Q: What does HSE06 give for the (001) surface of LiScO2 (P4_12_12) (film 4.9 angstroms in thickness)?
A: The calculated min. direct gap is 4.297 eV.

Q: What does LDA give for a sheet of TaReS4 (Pm) (2 layers)?
A: The calculated min. direct gap is 1.469 eV.

Experiment gives bulk Hf2SSe3 (alloy, P-3m1) a band gap of 1.35 eV (300 K, optical absorption edge).
Task: estimate the HSE06@PBE result for a sheet of Hf2SSe3 (Pm) (1 layer).
Answer: calculated min. direct gap 1.568 eV

Task: estimate the HSE06@PBE result for the (010) surface of In2AlAsSb2 (Imm2) (film 13.2 angstroms in thickness).
Answer: calculated min. direct gap 0.956 eV

In experiments on bulk Ge2SSe (alloy, Pnma), the smallest direct gap is 1.38 eV (polarised absorption and photoreflectance).
Task: estimate the PBE+rVV10L result for a sheet of Ge2SSe (Pmc21) (4 layers).
Answer: calculated min. direct gap 0.958 eV

In the lab, bulk InSe (rhombohedral, R3m) shows a smallest direct gap of 1.35 eV.
Task: estimate the PBE+D3(BJ) result for a freestanding sheet of rhombohedral InSe (3-layer-thick film).
Answer: calculated min. direct gap 0.830 eV

Q: What does HSE06 give for GeSb2Se2Te2 (R3m)?
A: The calculated min. direct gap is 0.653 eV.

Task: estimate the HSE03 result for a freestanding sheet of PbSnI6 (R3) (1L nanosheet).
Answer: calculated min. direct gap 1.397 eV